Simulation summary

| crystal | symmetry | case | functional | result | experiment |
|---|---|---|---|---|---|
| Ba1 O3 Zr1 | I4/mcm, No. 140 | Y substituting for Zr, site fraction 1/8 | HSE06 hybrid DFT | calculated width of the largest electronic gap close to E<sub>F</sub> 4.525 eV; calculated energy separation between the highest filled and lowest empty states 0.000 eV; net magnetic moment of the simulation cell (spin only) 1 μ_B; maximum atom-resolved spin moment 0.050 μ_B | undoped Ba1 O3 Zr1 (cubic perovskite, Pm-3m): band gap 4.74 eV (UV-visible transmittance) |
| V4N2PAs | P-6m2 | - | r2SCAN meta-GGA | length of lattice vector a 3.063 Å; cell length c 11.10 Å; volumetric mass density 6.219 g/cm3; mean nearest-neighbour distance 2.144 Å; smallest interatomic separation 2.003 Å | - |
| Ga1 In2 N6 Sc3 | Pm, No. 6 | Zr substituting for Sc (site 3 of 3), site fraction 1/12 | HSE06 hybrid DFT | calculated width of the largest electronic gap close to E<sub>F</sub> 1.839 eV; calculated energy separation between the highest filled and lowest empty states 0.000 eV | - |
| Ir1 La3 O7 | Cmcm, No. 63 | Pt substituting for Ir, site fraction 1/4 | r2SCAN meta-GGA | length of lattice vector a 11.26 Å; length of lattice vector b 7.463 Å; cell length c 7.607 Å; average distance from the dopant site to its 6 nearest neighbors 2.046 Å; atomic volume change ΔΩ/Ω<sub>0</sub> 0.120 % | - |
| As2 Cu2 U1 | P-3m1, No. 164 | (11-20) slab, 8.0 Å thick layer | DFT (PBEsol) | total magnetic moment per atom 0.40 Bohr magnetons per atom | - |
| Bi2 O6 S1 | C2/c, No. 15 | (001) slab, 11.7 Å thick layer | DFT (PBEsol) | electron affinity (EA) 2.64 eV | - |
| O4 Ta1 V1 | P2<sub>1</sub>/c, No. 14 | (001) slab, 10.0 Å thick layer | HSE06 hybrid DFT | E<sub>vac</sub> − E<sub>VBM</sub> 6.18 eV | - |
| C3 N2 Zr5 | R-3m, No. 166 | neutral interstitial H, 40-atom cell, chemical potentials of the pure elements | DFT (PBEsol) | formation enthalpy 0.89 eV | - |